Computed values

With r2SCAN+rVV10, we obtain for Sr<sub>4</sub>Ca<sub>3</sub>Cd<sub>4</sub>Sb<sub>4</sub>Te<sub>5</sub> (space group R-3m, rhombohedral) a ρ of 5.27 g/cm3, an E<sub>hull</sub> (compound itself excluded from the hull) of 8 meV per atom and a cohesive energy (E<sub>coh</sub>) of 3.45 eV atom⁻¹.

With r2SCAN+U, we obtain for Ba<sub>2</sub>NiPtO<sub>6</sub> (space group P31m, trigonal) a rigidity modulus of 36 GPa and an elastic modulus (E) of 95 GPa.

Calculations on BaMg<sub>2</sub>Ga<sub>2</sub>N<sub>4</sub> (space group P4/m, tetragonal) with PBEsol ΔSCF, scaled to measurement yield an estimated position of the lowest-energy 4f–5d absorption of trivalent cerium of 2.46 eV.

Calculations on Co<sub>2</sub>HfSi (space group Pnma, orthorhombic) with r²SCAN (remark: the magnetic order is undecided) yield a magnetic moment per atom of 0.0 Bohr magnetons per atom.

With r2SCAN+rVV10, we obtain for ZnIn<sub>2</sub>GeP<sub>4</sub> (space group I-42m, tetragonal) a ρ of 4.53 g/cm3, an E<sub>hull</sub> (compound itself excluded from the hull) of 31 meV per atom and a cohesive energy (E<sub>coh</sub>) of 3.44 eV atom⁻¹.

Calculations on Ca<sub>6</sub>HfO<sub>8</sub> (space group Fm-3m, cubic) (ion: Cu, by: interstitial, directions: 1) with HSE06 (on a learned potential's structures, which DFT didn't relax again where its forces were small, with any size correction from that potential's own relaxations, and in HSE06's lattice) yield a HSE06 migration barrier of interstitial Cu along the lowest-energy path of 3.49 eV.

With r2SCAN+rVV10, we obtain for Li<sub>2</sub>ZnSiS<sub>4</sub> (space group Pmn2<sub>1</sub>, orthorhombic) a rigidity modulus of 22 GPa and an elastic modulus (E) of 57 GPa.

With r²SCAN, we obtain for Y7CmB16 (space group P6/mmm) a ΔE<sub>f</sub> of -0.6 eV atom⁻¹.